| formula | symmetry | case | theory | remark | result | observed |
|---|---|---|---|---|---|---|
| zirconium niobium carbide (Zr₂Nb₂C₃) | C2/m, No. 12 | - | DFT-PBEsol | - | elastic Debye temperature 615.5 K | - |
| lead tin telluride (PbSn₂Te₃) | Immm, No. 71 | neutral V_Pb, 30-atom cell, from the pure elements | DFT-PBEsol | doubtful | defect formation energy 0.68 eV | - |
| Si4C3Ge | Amm2 | neutral Si vacancy (next to 2 C), 32-atom cell | DFT-r2SCAN | - | density of states within about 0.4 eV of the Fermi level 0.122 states/eV per atom | - |
| neptunium iodide (NpI₃) | Cmcm, No. 63 | 2D slab, 1 layer | rVV10+SOC | - | electron affinity 4.46 eV | - |
| As₃CuGe₂(010) surface | Imm2, No. 44 | 5.9 Å film | DFT-HSE06 | - | density of states within about 0.2 eV of the Fermi level 0.182 states/eV per atom | - |
| potassium sodium zinc oxide (KNaZnO₂) | C2/c, No. 15 | (110) slab, 9.7 Å film | r2SCAN+D4 | - | surface energy 0.70 J/m² | - |
| TiMoSe4 | Cm | sheet, 2 layers | DFT (LDA) | - | work function 5.73 eV | - |
| RbCaCl3 | R3c | (11-20) surface, 7.5 Å film | PBEsol+D3 | - | electron affinity 1.48 eV | - |
| barium rhodium germanide (BaRh₃Ge₂) | Imma, No. 74 | - | optB88-vdW | - | density of states within about 0.4 eV of the Fermi level 0.417 states/eV per atom | - |
| scandium vanadium oxide (ScVO₄) | C2/c, No. 15 | - | DFT-HSE06 | - | calculated widest gap near the Fermi level 3.916 eV; calculated gap between filled and empty levels 3.916 eV | ScVO4 (I41/amd): optical gap = 3.49 eV (77 K, lowest band of the luminescence excitation spectrum) |
| Au3In2Bi2 | C2/m | (001) surface, 17.2 Å film | DFT-HSE06 | - | work function 3.97 eV | - |
| Cs2Al2P2S | C2/m | (010) surface, 9.9 Å film | WC | doubtful: it includes the strain energy of another functional's geometry | surface energy 0.45 J/m² | - |
| Al₂InP₂Sb(100) surface | Imm2, No. 44 | 12.3 Å film | DFT (LDA) | - | ionization potential 5.12 eV | - |
| potassium aluminum niobium oxide (KAl₂NbO₆) | C2/c, No. 15 | - | DFT-PBEsol | - | lattice constant a 8.810 Å; lattice constant b 11.53 Å; lattice constant c 6.156 Å; density 3.263 g/cm³; mean distance to the nearest neighbour 1.911 Å; β of the conventional cell 113.3 ° | - |
| In2Ti2O7 | C2/m | (110) surface, 15.6 Å film | DFT-r2SCAN | - | electron affinity 4.00 eV | - |
| LaMgNaO₆Te | P2₁/m, No. 11 | vanadium at the tellurium position, 1 in 4 | DFT-PBEsol | - | reflectance at 589 nm 12.74 %; refractive index at 589 nm 2.110; extinction coefficient at 589 nm 0.036; refractive index at 193 nm 2.234; extinction coefficient at 193 nm 0.549 | - |
| titanium indium sulfide (Ti₂InS) | R3m, No. 160 | (112̄0) slab, 10.0 Å film | DFT-r2SCAN | doubtful: it includes the strain energy of another functional's geometry | surface energy 1.26 J/m² | - |
| half-Heusler HfRhAs | F-43m | Sc substituting for Hf, 1 in 8 | DFT-HSE06 | - | calculated widest gap near the Fermi level 0.950 eV; calculated gap between filled and empty levels 0.000 eV | - |
| ordered Ta₀.₅Nb₀.₅W₀.₅Mo₀.₅ | F4̄3m, No. 216 | neutral V_Ta, 32-atom cell | DFT-r2SCAN | - | density of states within about 0.4 eV of the Fermi level 0.734 states/eV per atom | - |
| Ba4PdZn3 | Pmm2 | neutral Zn vacancy (site 2 of 3), 32-atom cell, from the pure elements | DFT-HSE06 | doubtful: it includes the strain energy of another functional's geometry | defect formation energy 0.60 eV | - |
| Ba₂S₃SeTi(010) surface | Immm, No. 71 | 9.8 Å film | DFT-HSE06 | - | calculated smallest direct gap 1.482 eV | - |
| WPt12Al3 | P4/mmm | Ni substituting for Al (site 1 of 2), 1 in 6 | DFT-PBEsol | - | density of states within about 0.4 eV of the Fermi level 0.717 states/eV per atom; spin polarisation near the Fermi level -12.56 %; net spin moment of the cell 1.583 μB; largest spin moment on one atom 0.862 μB | - |
| molybdenum nickel phosphide (MoNiP) | Pnma, No. 62 | - | DFT-PBEsol | - | volume 12.0 Å³ per atom | MoNiP (P-62m): volume = 12.24 Å³/atom (diffraction) |
| ordered TiTa₀.₅Nb₀.₅O₄(001) surface | Immm, No. 71 | 10.1 Å film | DFT-r2SCAN | - | density of states within about 0.2 eV of the Fermi level 0.259 states/eV per atom; spin polarisation near the Fermi level 77.46 %; largest spin moment on one atom 0.586 μB | - |
| TiCo6Si6 | P-31m | Ga substituting for Si (site 1 of 3), 1 in 18 | TM | doubtful: it includes the strain energy of another functional's geometry | substitution energy 1.04 eV | - |
| intermetallic Ba₄Sr₄Ca₅(101) surface | I4/m, No. 87 | 5.5 Å film | SOGGA | - | density of states within about 0.2 eV of the Fermi level 1.554 states/eV per atom | - |
| intermetallic Hf₂ZrIn₃ | - | film, in (010) orientation,, about 13 Å thick ({110} on the underlying tetragonal axes), with Sn for the outermost In | DFT-HSE06 | - | work function 3.68 eV | - |
| Co2Pt | - | (001) film, about 11 Å thick, with Ni for the outermost Co | DFT-PBEsol | - | density of states within about 0.2 eV of the Fermi level 1.196 states/eV per atom; spin polarisation near the Fermi level -64.67 %; largest spin moment on one atom 1.866 μB | - |
| SnGeS2Se2 | P21/m | sheet, 2 layers | DFT-HSE06 | - | ionization potential 6.38 eV | - |
| ordered CsRu₂As₁.₅P₀.₅ | Amm2, No. 38 | - | DFT-r2SCAN | - | bulk modulus 43 GPa | - |
| Ge₃Ni₆SiTi | P6̄m2, No. 187 | - | vdW-DF-C09 | - | density of states within about 0.4 eV of the Fermi level 0.596 states/eV per atom | - |
| Ge₅La₈Te | I4̄, No. 82 | neutral V_La (9-fold site), 28-atom cell, from the pure elements | PET-OMat-S (machine-learned potential) | - | defect formation energy 2.03 eV | - |